## NaCl-type TeTm, valence configuration includes 4f
PBE+U results
remark: of the electrons alone, at long wavelengths
RI: 2.85
birefringence Δn: 0.000

## Mn4Nb2O9 [P-3c1, #165]
LDA results
remark: of the electrons alone, at long wavelengths
RI: 3.61
birefringence Δn: 0.185

## columbite-type MgNb2O6
BLYP results
remark: of the electrons alone, at long wavelengths
RI: 2.19
birefringence Δn: 0.219

## CdCl2-type NiI2 [R-3m], on the r2SCAN+D4 structure
HSE06 results
remark: on the structure from r²SCAN+D4, of the electrons alone, at long wavelengths
RI: 2.35
birefringence Δn: 0.345

## calcite-type CMgO3
PBEsol results
remark: of the electrons alone, at long wavelengths
RI: 1.68
birefringence Δn: 0.192
experiment: refractive index 1.65 (magnesite, orientation-averaged, visible, relative to air), size of the birefringence 0.191 (magnesite, at 589 nm)

## K2Mo3O10 [C2/c, #15], using the r2SCAN-rVV10 relaxed structure
r²SCAN results
remark: of the electrons alone, at long wavelengths
RI: 1.80
birefringence Δn: 0.0875

## rock-salt BaSe, using the r2SCAN-rVV10 relaxed structure
r2SCAN with spin-orbit coupling, by independent particles and with the shift to HSE06's gap, at long wavelengths results
RI: 2.18
birefringence Δn: 0.000
experiment: refractive index 2.268 (B1, at 589 nm)

## Ga2O4Sr [P21/c, #14]
HSEsol results
remark: of the electrons alone, at long wavelengths
RI: 1.75
birefringence Δn: 0.0376

## BeTe [F-43m], on the r2SCAN structure
r2SCAN with spin-orbit coupling, by independent particles and with the shift to HSE06's gap, at 589 nm results
RI: 2.73
birefringence Δn: 0.000
experiment: refractive index 2.65 (at 589 nm)

## BiTeI [P3m1], on the r2SCAN+rVV10 structure
r2SCAN+rVV10 with independent particles and r2SCAN+rVV10's gap results
remark: at long wavelengths
RI: 3.45
birefringence Δn: 0.239

## thenardite (Na2O4S)
PBE+D3 results
remark: of the electrons alone, at long wavelengths
RI: 1.51
birefringence Δn: 0.0153
experiment: refractive index 1.477 (thenardite, at 589 nm), size of the birefringence 0.015 (thenardite, single crystal, at 589 nm)

## perovskite KCoF3 [Pm-3m], on the r2SCAN+U structure
r2SCAN+U with independent particles and HSE06's gap, at long wavelengths results
RI: 1.50
birefringence Δn: 0.00213
experiment: refractive index 1.468 (powder, at 589 nm, grain immersion)

## γ-CuI [F-43m]
HSE06 results
remark: of the electrons alone, at long wavelengths
RI: 2.22
birefringence Δn: 0.000
experiment: refractive index 2.437 (at 488 nm)

## InI [Cmcm]
BLYP results
remark: it relaxed far from the starting structure; of the electrons alone, at long wavelengths
RI: 1.83
birefringence Δn: 0.595

## Bi2O2Se [I4/mmm, #139], structure from r2SCAN relaxation
HSE06 results
remark: on the structure from r²SCAN, of the electrons alone, at long wavelengths
RI: 3.23
birefringence Δn: 0.388

## C [Fd-3m], on the r2SCAN structure
PBEsol results
remark: on the structure from r²SCAN, of the electrons alone, at long wavelengths
RI: 2.42
birefringence Δn: 0.000
experiment: refractive index 2.41 (diamond, red light); C (graphite, P63/mmc): size of the birefringence 0.5 (single crystal)

## LiBaF3 [Pm-3m]
r2SCAN+D3 results
remark: of the electrons alone, at long wavelengths
RI: 1.59
birefringence Δn: 0.000
experiment: refractive index 1.64 (at 193 nm)

## 3R-AlCuO2, using r2SCAN+D4 cell and atomic positions
r²SCAN results
remark: of the electrons alone, at long wavelengths
RI: 2.30
birefringence Δn: 0.365

## FK [Fm-3m, #225], structure from r2SCAN relaxation
HSE06 results
remark: on the structure from r²SCAN, of the electrons alone, at long wavelengths
RI: 1.37
birefringence Δn: 0.000
experiment: refractive index 1.36 (mean index)

## Ba2CoWO6 [Fm-3m]
HSEsol results
remark: of the electrons alone, at long wavelengths
RI: 2.15
birefringence Δn: 0.000

## rock-salt INa, using the r2SCAN-rVV10 relaxed structure
r2SCAN with spin-orbit coupling, by independent particles and with the shift to HSE06's gap, at 589 nm results
RI: 1.90
birefringence Δn: 0.000
experiment: refractive index 1.85 (emission peak 415 nm)

## perovskite F3KMg [Pm-3m, #221]
BLYP results
remark: of the electrons alone, at long wavelengths
RI: 1.43
birefringence Δn: 0.000
experiment: refractive index 1.404 (at 632.8 nm)

## chalcopyrite AgGaS2
r2SCANh results
remark: of the electrons alone, at long wavelengths
RI: 2.41
birefringence Δn: 0.0575
experiment: refractive index 2.4 (chalcopyrite), size of the birefringence 0.053 (single crystal, negative (ne < no))

## paraelectric ISSb, using the r2SCAN-rVV10 relaxed structure
r2SCAN with spin-orbit coupling, by independent particles and with the shift to HSE06's gap, at 589 nm results
RI: 3.87
birefringence Δn: 1.27
experiment: ISSb (phase not stated): refractive index 3.2 (single crystal, middle principal value, typical value)